AlCdCuSe3 (space group Cm), on the lattice of CuCdAlS3 | GW (G0W0@HSE06) | theoretical Eg (direct): 2.012 eV
bcc F6S | HSE06+D3 | theoretical Eg (direct): 9.321 eV
BaCu2Se4Si (space group I222), +0.8% uniaxial strain along [100] | GLLB-SC | theoretical Eg (direct): 2.286 eV [lab value: unstrained BaCu2Se4Si (P3221): band gap = 2.62 eV (powder)]
AgPbOBr (space group P4/nmm), at 4 GPa | PBEsol | theoretical Eg (direct): 0.410 eV
InLaS2 (space group R-3m), +3% biaxial strain in the (0001) plane, other dimensions held | HSE06 | theoretical Eg (direct): 2.681 eV | harmonic average of the effective mass of holes over crystal directions: 0.370 m₀ | energy relative to the unstrained structure: 15.88 meV per atom | mean in-plane stress (negative in compression): 2.780 GPa
CdLi2S4Si (space group I-42m) | LDA | theoretical Eg (direct): 2.697 eV [lab value: CdLi2S4Si (orthorhombic, Pmn21): band gap = 3.76 eV]
CoH6Rb3 (space group Fm-3m), at 3 GPa | HSE06 | theoretical Eg (direct): 4.431 eV | median optical transition energy: 9.814 eV
C4H5N3O2 (space group P1), at 2 GPa | HSE12 | theoretical Eg (direct): 3.477 eV
OSn (space group Pca2_1) | rev-vdW-DF2 | theoretical Eg (direct): 2.227 eV [lab value: OSn (P4/nmm): smallest direct gap = 2.5 eV]
AlIn2N3 (space group P3m1), +1% uniaxial strain along [0001] | HSE06@PBE | theoretical Eg (direct): 1.238 eV
CdSe4TiZn (space group I-4) | r2SCAN | theoretical Eg (direct): 1.815 eV
ordered In0.625Al0.125Ga0.25P0.125As0.875 (space group Pm), -3% biaxial strain in the (100) plane | GW (G0W0@HSE06) | theoretical Eg (direct): 0.923 eV
AsITe (space group P2_1/m), -1.2% biaxial strain in the (100) plane | GW (G0W0@r2SCAN) | theoretical Eg (direct): 1.447 eV
AgCd2AlSe4 (space group Cm) | N12 | theoretical Eg (direct): 0.309 eV
beta-CCuNS (space group P6_3mc), -1.6% uniaxial strain along [1-100] | r2SCAN0 | theoretical Eg (direct): 4.547 eV [lab value: CCuNS (rhombohedral beta-CCuNS, R3m): smallest direct gap = 3.84 eV (film, UV-vis absorption)]
Na3InCl6 (space group R3), at 3 GPa | PBEsol | theoretical Eg (direct): 3.882 eV